1. GePbC$_{2}$ (space group R3m): DFT (LDA) volume 14 Å3/atom
2. Sn$_{3}$S$_{2}$Se (space group C2/m), chemically ordered, C2/m: DFT-PBEsol volume 24 Å3/atom
3. Nb$_{2}$TaSrO$_{6}$ (space group Amm2), (100) in-plane biaxial strain of -3%: DFT-r2SCAN volume 12 Å3/atom
4. BST 50/50 (space group Cm), (001) in-plane biaxial strain of +1.5%: DFT-r2SCAN volume 13 Å3/atom
5. V$_{2}$SiO$_{5}$ (space group Cmc2$_{1}$): PBE+U volume 11 Å3/atom
6. ZnMgO$_{2}$ (space group P$\bar{4}$m2), (001) in-plane biaxial strain of -1%: SCAN volume 12 Å3/atom
7. cubic caesium niobate: DFT-PBE volume 14 Å3/atom [observed: CsNbO3 (P21/c): volume = 18.67 Å³/atom (diffraction)]
8. BaCaRu$_2$O$_6$ (space group Imm2): DFT (LDA) volume 12 Å3/atom
9. strontium aluminum tantalate (space group P4/mmm), (001) in-plane biaxial strain of +1.5%: SevenNet-l3i5 (machine-learned potential) volume 13 Å3/atom
10. tetragonal lead titanium oxide, (001) in-plane biaxial strain of +1%: DFT-PBE volume 14 Å3/atom [observed: unstrained PbTiO3 (P4mm): volume = 12.62 Å³/atom (298 K, diffraction)]
11. cuprous fluoride (space group P6$_{3}$mc): AM05 volume 11 Å3/atom
12. Ru$_{3}$Co$_{5}$Si$_{2}$Ge$_{2}$ (space group Pmm2): DFT-PBE volume 12 Å3/atom